DFT results

compound; symmetry; system; method; remark; result; experiment
rhombohedral ordered AlAs₀.₅Sb₀.₅; R3m; -0.5% uniaxial deformation along [112̄0]; PET-MAD-S 1.6 (machine-learned potential); -; "E_strain 0.147 meV atom⁻¹; uniaxial normal stress (compression negative) -0.394 GPa"; -
trigonal ordered Sn₀.₅Si₀.₅C₃; P3m1; -; PET-OMat-S (machine-learned potential); -; bulk elastic modulus 202 GPa; -
monoclinic Li₂In₂SeS₃; C2; -; DFT-PBEsol; -; cell volume per atom 23 Å^3/atom; -
cubic LaAu₄Pd; F4̄3m; -; DFT-PBEsol; -; "DOS within ~0.2 eV of EF 0.531 states/eV per atom; G_Hill 42.35 GPa; VRH-averaged elastic modulus E 115.2 GPa; C11 186.8 GPa; C12 112.8 GPa; C44 46.32 GPa"; -
tetragonal Rb₂SeO₂F₄; I4/mmm; -; DFT-PBEsol; doubtful; harmonic mean of the directional hole effective masses 5.950 m_e; -
orthorhombic Zr₅In₃; Cmmm; -; DFT-PBEsol; -; "DOS within ~0.2 eV of EF 0.880 states/eV per atom; G_Hill 39.96 GPa; VRH-averaged elastic modulus E 106.0 GPa; Poisson's ratio νH in the Hill approximation 0.326; polycrystalline longitudinal sound velocity 4.472 km/s; transverse wave speed cT in a polycrystalline solid 2.273 km/s"; -
Sr2Ru4Si2AsP; Amm2; -1% uniaxial strain along [010]; DFT-PBEsol; -; minimum optical phonon frequency ω_min at the Γ point (imaginary modes negative) 119.4 cm-1; -
triclinic GePb₂Si₂C₄Sn; P1; +0.5% uniaxial deformation along [001]; DFT-PBEsol; -; theoretical electronic band gap 0.5 eV; -
cubic TiTaMo₂; F4̄3m; -; rVV10; -; "DOS within ~0.2 eV of EF 1.178 states/eV per atom; average Fermi velocity 4.957 10⁵ m/s"; -
rhombohedral Sr₂MgAg; R3m; -; DFT-r2SCAN; -; "ρ 3.283 g/cc; average nearest-neighbor distance 3.121 Å; length of lattice vector a 4.738 Å; c-axis length 24.00 Å; mean bond length between the Ag site and its 3 nearest neighbours 2.735 Å"; -
rhombohedral ordered In₀.₂₅Ga₀.₇₅P; R3m; constrained to the InGa₃As₄ lattice; DFT-HSE06; -; theoretical lowest direct bandgap 1.184 eV; -
orthorhombic Rb₂Na₂HfTe₄; C222; -; MS0; -; harmonic mean of the directional hole effective masses 0.970 m_e; -
triclinic ordered Mo₀.₇₅W₀.₂₅Se₃; P1̄; -; DFT-r2SCAN; -; DOS within ~0.4 eV of EF 0.431 states/eV per atom; -
V2CrCo6Al3; Immm; -; DFT-r2SCAN; -; ΔHf -0.4 eV atom⁻¹; -
PrRhSi; P4/nmm; -; DFT-PBEsol; -; total magnetic moment per atom 0.8 μB per atom; -
orthorhombic TiCrSn₂O₈; Immm; -; DFT-r2SCAN; -; average distance d_avg from Ti to the 6 nearest atoms 1.964 Å; -
Si2CGe; P-4m2; at 7.5 GPa; vdW-DF-cx; -; "DOS within ~0.2 eV of EF 0.186 states/eV per atom; average Fermi velocity 4.963 10⁵ m/s"; -
tetragonal LaRu₂Al₂; I4/mmm; -; DFT-HSE06; -; DOS within ~0.2 eV of EF 0.331 states/eV per atom; -
tetragonal In₄AuSb₅; I4̄; -; DFT-r2SCAN; -; DOS within ~0.2 eV of EF 0.404 states/eV per atom; -
NaLi2AsBr6; R-3; -; PET-OMat-S (machine-learned potential); -; bulk elastic modulus 13 GPa; -
cubic Ca₃InO; Pm3̄m; at a pressure of 6 GPa; DFT-r2SCAN; -; "DOS within ~0.2 eV of EF 0.661 states/eV per atom; ħω_p (directional average) 3.816 eV; orientationally averaged ρλ figure of merit 15.52 10⁻¹⁶ Ω m²"; -
monoclinic Mg₂Hf₂AsP₃; Pm; at a pressure of 6 GPa; DFT-HSE06; -; DOS within ~0.2 eV of EF 0.110 states/eV per atom; -
monoclinic TeOSe; P2₁/m; -; r2SCAN+D3(BJ); -; "length of lattice vector a 4.285 Å; cell parameter along the b axis 3.700 Å; c-axis length 7.881 Å; ρ 5.953 g/cc; average nearest-neighbor distance 2.163 Å; average distance d_avg from Se to the 2 nearest atoms 2.635 Å"; -
trigonal Zn₃Ga₃Si₂TaO₁₄; P321; -; SevenNet-0 (machine-learned potential); without LO-TO splitting; maximum zone-center phonon frequency (no LO-TO splitting) 999 cm-1; -
orthorhombic ordered Mo₀.₅W₀.₅Si₂; Cmmm; constrained to the MoWGe₄ lattice; DFT (LDA); -; DOS within ~0.2 eV of EF 0.129 states/eV per atom; -
triclinic V₂O₅; P1̄; -1% uniaxial deformation along [100]; rVV10; without LO-TO splitting; maximum zone-center phonon frequency (no LO-TO splitting) 969 cm-1; unstrained V2O5 (layered V2O5 (PDF 41-1426), Pmmn): highest zone-centre phonon = 996 cm⁻¹ (powder, operando Raman spectroscopy)
HfZrIn; P4/nmm; -3.6% biaxial strain in the (110) plane; DFT-PBEsol; -; theoretical electronic band gap 0.0 eV; -
hexagonal V₄InAlC₂; P6̄m2; -; DFT-r2SCAN; -; ρ(300 K) 26 micro-ohm cm; -
orthorhombic YPd; Cmcm; -2.4% uniaxial deformation along [010]; OFR2; -; theoretical electronic band gap 0.0 eV; -
tetragonal MgLu₂SiO₆; I4/m; -; DFT-PBEsol; -; theoretical lowest direct bandgap 3.939 eV; -
MnCdTe2; P-4m2; -; PBEsol+U; -; total magnetic moment per atom 1.2 μB per atom; -
orthorhombic SrCaIr₂Fe₂Ge₄; C222; -; DFT (LDA); doubtful: it includes the strain energy of another functional's geometry; ΔHf -0.5 eV atom⁻¹; -